Calculated properties

CsKNa2Te2 (P4mm) was studied in PBEsol+D3 (remark: doubtful: it includes the strain energy of another functional's geometry), where its ΔE_f equals -1.1 eV/atom.

Within MACE-MPA-0 (machine-learned potential), AuNi2Si (I4/mcm) is found to have an arithmetic mean of the Voigt and Reuss shear moduli of 49.80 GPa, a polycrystalline Young's modulus (Hill) of 134.1 GPa, a C11 of 214.3 GPa, a C12 of 92.86 GPa, a C13 of 108.4 GPa and a C33 of 270.9 GPa.

KRbH2F4 (I422) was studied in PET-MAD-S 1.6 (machine-learned potential), where its wavenumber of the lowest-lying optical phonon at the Brillouin zone centre (negative if imaginary) equals 74.43 cm-1.

Within GGA-PBEsol, Hg4Zn2S3Se3 (P3m1) (remark: without LO-TO splitting) is found to have a highest optical phonon frequency at Γ of 313 cm-1.

In experiments on Sr2MgWO6 (I4/m), the optical gap is 3.6 eV (at room temperature, from the onset of optical absorption). strontium magnesium tungstate (P-1) was studied in PBE0-1/3, where its computed smallest valence-to-conduction band gap at the same k-point equals 6.002 eV.

TiNiCuAl (P-6m2) (in the ZrNiCuAl lattice) was studied in GGA-PBEsol, where its room-temperature resistivity equals 76 μΩ·cm.

Within MGGAC, BaSrTe2 (R-3m) is found to have a computed VBM–CBM gap of 2.4 eV.

In2Sb2S3Se3 (R3m) was studied in r²SCAN, where its computed smallest valence-to-conduction band gap at the same k-point equals 1.219 eV.